PtAu2Zn (I-4m2), Mn substituting for Pt, 1 in 8 by DFT-PBEsol → lattice constant a 3.971 Å, lattice constant c 7.926 Å, mean distance from the doped site to its 12 nearest neighbours 2.796 Å, change in volume per atom -0.061 %
scheelite-type BaMoO4 (I41/a), Ti substituting for Mo, 1 in 4 by DFT-HSE06 → lattice constant a 5.643 Å, lattice constant c 12.84 Å, mean distance from the doped site to its 4 nearest neighbours 1.830 Å, change in volume per atom 0.977 %
B4PAsSb2 (Pmm2), tellurium substitutional on arsenic (Te_As), 1/8 substitution by DFT-r2SCAN → lattice constant a 3.520 Å, lattice constant b 3.525 Å, lattice constant c 9.919 Å, mean distance from the doped site to its 4 nearest neighbours 2.270 Å, change in volume per atom 0.842 %
tantalum ruthenium silicide (TaRuSi) (Pnma) by DFT-r2SCAN → lattice constant a 6.298 Å, lattice constant b 3.839 Å, lattice constant c 7.243 Å
Cs5Hg19 (I4/m) by DFT-r2SCAN → lattice constant a 12.05 Å, lattice constant c 11.08 Å [observed: a = 11.803, c = 10.814 Å]
Y-Ni-Al compound Y3Ni6Al2 (Im-3m), tin substitutional on aluminum (Sn_Al), 1/8 substitution by DFT-r2SCAN → lattice constant a 8.911 Å, mean distance from the doped site to its 6 nearest neighbours 2.568 Å, change in volume per atom 1.015 %
Pt-In compound Pt2In3 (P-3m1), iridium substitutional on indium (Ir_In) (6-fold site), 1/18 substitution by DFT-r2SCAN → lattice constant a 4.561 Å, lattice constant c 5.555 Å, mean distance from the doped site to its 6 nearest neighbours 2.865 Å, change in volume per atom -0.851 %
platinum germanide (Pt3Ge2) (Cmcm) by DFT-r2SCAN → lattice constant a 3.505 Å, lattice constant b 12.22 Å, lattice constant c 7.568 Å